Computed values

| compound | symmetry | case | measured | method | calculated largest E_g near the Fermi energy [eV] | calculated gap between the highest occupied and lowest unoccupied levels [eV] |
|---|---|---|---|---|---|---|
| zircon-type LuVO4 | I41/amd | Sr_Lu, 1 in 6 | undoped LuVO4 (I41/amd): band gap = 3.79 eV (normal-incidence reflectance maximum) | r2SCAN | 3.261 | 0.000 |